## Ca4PI5 (C2/m)
DFT-PBEsol results
E_form: -1.7 eV per atom

## ZrAgGa (I4mm)
DFT-PBEsol results
average DOS within approximately ±0.2 eV of the Fermi level: 0.415 states/eV per atom
average v_F: 5.071 10⁵ m/s
polycrystalline shear modulus in the Voigt-Reuss-Hill approximation: 50.59 GPa
Hill Young's modulus E_H: 132.7 GPa
elastic stiffness constant C11: 165.0 GPa
elastic stiffness constant C12: 91.96 GPa

## HfTiWPd (P4mm)
PBEsol+DMFT results
largest local d moment surviving at long times in the paramagnet: 0.073 μ_B
maximum instantaneous local moment of a d shell: 1.603 μ_B
effective mass enhancement: 1.056

## AuIn3P2Te2 (P-4m2)
DFT-r2SCAN results
atomic volume: 29 A^3/atom

## Ge5C3 (R3m)
DFT-PBEsol results
E_form: 0.5 eV per atom

## barium nickel trioxide (BaNiO3) (P6_3mc), +3% strain along [11-20], no Poisson relaxation
DFT-r2SCAN results
remark: doubtful; without LO-TO splitting
maximum zone-center phonon frequency (no LO-TO splitting): 639 cm-1

## PtCo3Al4 (P4/mmm)
DFT-r2SCAN results
crystallographic density D_x: 8.262 g/cm³
mean distance to the closest neighbouring atom: 2.480 angstrom
lattice parameter along the a axis: 2.801 angstrom
cell length c: 12.29 angstrom
average of the 14 shortest interatomic distances from the Pt site: 2.799 angstrom

## L12 Fe3Ge, [111] axis strained uniaxially by -2%
SevenNet-0 (machine-learned potential) results
strain energy E_s: 2.918 meV atom⁻¹
tension-positive uniaxial stress: -3.924 GPa

## K2LiAgThO4 (Cm)
DFT (LDA) results
remark: doubtful
hole effective mass m_h* harmonically averaged over directions: 3.857 mₑ

## CuAuSn (I4/mmm), ε_biax = +1.5% in the (001) plane
DFT-PBEsol results
average DOS within approximately ±0.2 eV of the Fermi level: 0.300 states/eV per atom
mean in-plane stress σ_∥ (positive = tensile): 1.399 GPa

## PdSe (P42/mmc), at 6 GPa
vdW-DF2 results
atomic volume: 23 A^3/atom
measured: PdSe (P42/mbc) at ambient pressure: volume = 19.50 Å³/atom (153 K, diffraction)

## Cu3TaS2Te2 (Cmm2), [010] axis strained uniaxially by -3%
DFT-r2SCAN results
longest S–neighbour distance in the first coordination sphere: 2.354 angstrom
average transverse strain: 0.563 %